LaMnGe (Pmmn), spins parallel; AM05; mean density of states in a window of roughly ±0.4 eV centred on EF 0.960 states/eV per atom; electron spin polarization in an energy window around EF -41.66 %; largest atomic spin magnetic moment 1.965 μB [experimental value: LaMnGe (P4/nmm): ordered moment 3.58 μB (for Mn, 2 K, neutron powder diffraction)]
ordered Zn0.25Hg0.75P2 (C2/m, No. 12), ε_biax = +0.75% in the (100) plane; rev-vdW-DF2 (remark: doubtful: a label or description may not fit the structure that was computed); mean density of states in a window of roughly ±0.4 eV centred on EF 0.183 states/eV per atom
MoSiTa (Pnma, No. 62); DFT (r2SCAN); mean density of states in a window of roughly ±0.4 eV centred on EF 0.631 states/eV per atom
LaYScGaC (Pmmm), -0.8% biaxial strain in the (001) plane; DFT-PBEsol; mean density of states in a window of roughly ±0.4 eV centred on EF 0.554 states/eV per atom; strain-induced change in total energy 1.631 meV atom⁻¹; average in-plane stress (tensile positive) -1.253 GPa
Al2B5N8Sc (P3m1, No. 156); vdW-DF2 (remark: doubtful: the average over energy may be far from the value at the Fermi level itself, and can even change the other way); mean density of states in a window of roughly ±0.4 eV centred on EF 0.196 states/eV per atom
Au2CrNi (I-4m2, No. 119), uniaxial strain ε = -1.2% along [110]; DFT-PBEsol; mean density of states in a window of roughly ±0.4 eV centred on EF 0.886 states/eV per atom; largest atomic spin magnetic moment 3.138 μB; strain-induced change in total energy 1.520 meV atom⁻¹; axial stress under uniaxial loading (tensile positive) -2.768 GPa
MoSeTe3V (P3m1, No. 156); PBEsol+SOC; mean density of states in a window of roughly ±0.4 eV centred on EF 0.433 states/eV per atom; largest atomic spin magnetic moment 0.914 μB; maximum absolute local orbital moment 0.003 μB
Au5Mn (Pmmn, No. 59), AFM stacking of FM (010) layers; DFT (r2SCAN); mean density of states in a window of roughly ±0.4 eV centred on EF 0.300 states/eV per atom; largest atomic spin magnetic moment 4.291 μB; total energy relative to the ferromagnetically initialized calculation 4.54 meV per Mn atom
Se4Te2V3 (P3m1, No. 156), spin polarisation off; r2SCAN-L; mean density of states in a window of roughly ±0.4 eV centred on EF 0.871 states/eV per atom
GaIn2N3Ni9 (P-3m1, No. 164); DFT (r2SCAN); mean density of states in a window of roughly ±0.4 eV centred on EF 0.410 states/eV per atom
Pt4SnTe10 (C2/m, No. 12), under an applied pressure of 3 GPa; DFT (LDA); mean density of states in a window of roughly ±0.4 eV centred on EF 0.383 states/eV per atom
C5GeSi5Sn (Pmm2, No. 25); DFT (r2SCAN); mean density of states in a window of roughly ±0.4 eV centred on EF 0.115 states/eV per atom
CrGa (Pm-3m, No. 221), uniaxial strain ε = +0.8% along [111]; DFT-PBEsol; mean density of states in a window of roughly ±0.4 eV centred on EF 0.915 states/eV per atom; largest atomic spin magnetic moment 2.610 μB; strain-induced change in total energy 0.388 meV atom⁻¹; axial stress under uniaxial loading (tensile positive) 1.363 GPa
GeNi3Pd3Si5 (P4mm, No. 99), uniaxial strain ε = -2.4% along [110]; DFT-PBEsol; mean density of states in a window of roughly ±0.4 eV centred on EF 0.300 states/eV per atom; strain-induced change in total energy 6.069 meV atom⁻¹; axial stress under uniaxial loading (tensile positive) -6.118 GPa
La2NiPdPt8 (P6/mmm, No. 191), ε_biax = +2% in the (10-10) plane; HSEsol; mean density of states in a window of roughly ±0.4 eV centred on EF 0.548 states/eV per atom
Mg2Si (Pnma, No. 62), uniaxial strain ε = +0.8% along [001]; DFT (r2SCAN); mean density of states in a window of roughly ±0.4 eV centred on EF 0.167 states/eV per atom; strain-induced change in total energy 0.473 meV atom⁻¹; axial stress under uniaxial loading (tensile positive) 0.999 GPa